We ran r2SCAN on In₂Ga₂NAs₃ [Cm] and found that its cell parameter a is 12.90 Å, its unit cell dimension b is 3.976 Å, its c lattice constant is 6.932 Å, its density is 5.759 g cm⁻³, its mean NN distance is 2.268 Å and its lattice angle β of the conventional cell is 99.67 degrees.

We ran r2SCAN on CrB-type YGe [Cmcm] (+1.6% biaxial strain in the (001) plane) and found that its cell parameter a is 4.349 Å, its unit cell dimension b is 10.91 Å, its c lattice constant is 3.921 Å, its density is 5.770 g cm⁻³, its mean NN distance is 2.837 Å and its shortest bond length from Ge to its first coordination sphere is 2.687 Å. In experiments on YGe (Cmcm), a = 4.262, b = 10.694, c = 3.941 Å (powder, diffraction, on the paper's own axes).

We ran r2SCAN on ordered In₀.₆Ga₀.₄P₀.₄Sb₀.₆ [C2] and found that its cell parameter a is 13.65 Å, its unit cell dimension b is 6.131 Å, its c lattice constant is 9.607 Å, its density is 5.295 g cm⁻³, its mean NN distance is 2.516 Å and its lattice angle β of the conventional cell is 134.7 degrees.

We ran r2SCAN on Ga₅Al₂P₃Sb₄ [R3m] (at 6 GPa) and found that its cell parameter a is 4.031 Å, its c lattice constant is 69.34 Å, its density is 5.015 g cm⁻³, its mean NN distance is 2.422 Å, its shortest bond length from Al to its first coordination sphere is 2.317 Å and its longest Al–X distance (X = first-shell neighbor) is 2.537 Å.